First-principles data

We ran WC on L21 Co2FeSi (+5.4% shear, axes [001] and [110]) and found that its Fermi-surface average of vF is 2.151 10⁵ m/s, its spin polarization near EF is -68.41 % and its largest atomic spin magnetic moment is 2.637 Bohr magnetons. In the lab, unstrained Co2FeSi (L2_1 full Heusler, Fm-3m) shows an ordered moment of 2.6 μB (for Fe, 300 K, XMCD at L2).

When MgAu2Al (space group Fm-3m, No. 225) is calculated with PBEsol (remark: doubtful), the Fermi-surface average of vF is 13.37 10⁵ m/s.

When WRhNi2 (space group I4/mmm, No. 139) (ε_biax = -1.5% in the (100) plane) is calculated with r2SCAN, the Fermi-surface average of vF is 3.430 10⁵ m/s, the total energy per atom referenced to zero strain is 5.641 meV atom⁻¹ and the mean in-plane normal stress in the tension-positive convention is -5.014 GPa.

When WCu3 (space group Fm-3m, No. 225) (ε_biax = -3.6% in the (001) plane) is calculated with r2SCAN-L, the Fermi-surface average of vF is 3.340 10⁵ m/s, the total energy per atom referenced to zero strain is 1.503 meV atom⁻¹ and the mean in-plane normal stress in the tension-positive convention is 0.073 GPa.

We ran PBEsol on KDyO2 (space group R-3m, No. 166) and found that its Fermi-surface average of vF is 0.476 10⁵ m/s, its spin polarization near EF is -100 % and its largest atomic spin magnetic moment is 4.810 Bohr magnetons.

We ran PBEsol on AgPd2Zn (space group P4/mmm, No. 123) (P4/mmm starting geometry) (remark: doubtful) and found that its Fermi-surface average of vF is 9.311 10⁵ m/s.

When ordered Mg0.5Cd0.5Ag (space group P4/mmm, No. 123) is calculated with LDA (remark: doubtful), the Fermi-surface average of vF is 12.81 10⁵ m/s.

When ScNbMn2 (space group P4/mmm, No. 123) is calculated with PBEsol (remark: doubtful), the Fermi-surface average of vF is 2.987 10⁵ m/s.

When TaPdHg2 (space group P4/mmm) (on the lattice of ZrPdHg2) is calculated with r2SCAN (remark: doubtful), the Fermi-surface average of vF is 3.510 10⁵ m/s.

We ran LDA on MgIrLi2 (space group F-43m, No. 216) (remark: doubtful) and found that its Fermi-surface average of vF is 6.407 10⁵ m/s.

When SrZnSn (space group P-6m2, No. 187) is calculated with r2SCAN (remark: doubtful), the Fermi-surface average of vF is 4.403 10⁵ m/s.

When TaCo (space group Pm-3m) (-3% biaxial strain in the (001) plane) is calculated with PBEsol (remark: not the ground state), the Fermi-surface average of vF is 3.473 10⁵ m/s, the spin polarization near EF is -10.79 %, the largest atomic spin magnetic moment is 0.797 Bohr magnetons, the μ_orb of the most magnetic element is 0.068 Bohr magnetons and the mean in-plane normal stress in the tension-positive convention is 3.359 GPa.

We ran r2SCAN on AgAu2Sb (space group Pmmm) (remark: doubtful) and found that its Fermi-surface average of vF is 11.17 10⁵ m/s.

We ran TM on BaZrN2 (space group R-3m) and found that its Fermi-surface average of vF is 2.671 10⁵ m/s.

We ran PBEsol on AlAg (space group Pmma, No. 51) (remark: doubtful) and found that its Fermi-surface average of vF is 8.718 10⁵ m/s.

We ran r2SCAN on NbCu3 (space group Pm-3m, No. 221) (at the lattice parameters of NbRu3) and found that its Fermi-surface average of vF is 3.242 10⁵ m/s and its spin polarization near EF is -24.78 %.

When γ-ZrH (ε_biax = +1.6% in the (001) plane) is calculated with r2SCAN (remark: doubtful), the Fermi-surface average of vF is 3.418 10⁵ m/s.

We ran PBEsol+SOC on ZrPo (space group P6_3/mmc, No. 194) (under uniaxial strain of +1.5% in the [1-100] direction) (remark: doubtful) and found that its Fermi-surface average of vF is 3.395 10⁵ m/s.

We ran r2SCAN on NbPt3 (space group I4/mmm, No. 139) (ε_biax = +2.4% in the (001) plane, all other strains zero) and found that its Fermi-surface average of vF is 4.611 10⁵ m/s, its total energy per atom referenced to zero strain is 30.72 meV atom⁻¹ and its mean in-plane normal stress in the tension-positive convention is 12.55 GPa.

We ran r2SCAN on NbAu2 (space group P6/mmm) (+1% biaxial strain in the (0001) plane) (remark: doubtful) and found that its Fermi-surface average of vF is 5.983 10⁵ m/s.

When PtCoGeSi (space group P4mm, No. 99) (at the lattice parameters of PtTiGeSi) is calculated with r2SCAN, the Fermi-surface average of vF is 2.898 10⁵ m/s and the largest atomic spin magnetic moment is 1.061 Bohr magnetons.

When SiPd2 (space group I4/mmm) is calculated with LDA (remark: doubtful), the Fermi-surface average of vF is 7.663 10⁵ m/s.

When InPb2 (space group I4/mmm, No. 139) is calculated with vdW-DF3-opt1 (remark: doubtful), the Fermi-surface average of vF is 11.04 10⁵ m/s.

We ran r2SCAN on Sr3Tl (space group P4/mmm, No. 123) and found that its Fermi-surface average of vF is 3.895 10⁵ m/s, its Hill shear modulus is 11.82 GPa, its VRH Young's modulus is 29.03 GPa, its elastic stiffness constant C11 is 38.61 GPa, its elastic stiffness constant C12 is 4.95 GPa and its elastic stiffness constant C13 is 12.28 GPa.